K2NiF6 (Fm-3m): calculated and measured properties

Formation energy: calculated: r2SCANh -2.522 eV/atom; DFT (LDA) -2.549 eV/atom; r2SCAN+rVV10 -2.532 eV/atom; DFT-PBE -2.228 eV/atom; DFT-HSE06 -2.349 eV/atom; MS2 -2.317 eV/atom; DFT-r2SCAN -2.496 eV/atom; DFT-PBEsol -2.241 eV/atom; r2SCAN+U -2.417 eV/atom | expt.: -1963 kJ/mol, or -2.261 eV per atom (formation enthalpy, at 298 K, by solution calorimetry)
Highest zone-center phonon (calculated without LO-TO splitting): calculated: r2SCAN+rVV10 659 cm⁻¹; DFT-r2SCAN 658.5 cm⁻¹; r2SCAN+U 655 cm⁻¹; DFT-PBE 607.6 cm⁻¹; DFT-PBEsol 640.5 cm⁻¹ | expt.: 658 cm⁻¹ (nu3 Ni-F stretch)
Lattice constant a: calculated: DFT-PBEsol 8.063 Å; DFT-HSE06 8.205 Å; DFT-PBE 8.273 Å; DFT-r2SCAN 8.018 Å | expt.: 8.11 Å (cubic); 8.124 Å (K2PtCl6 type)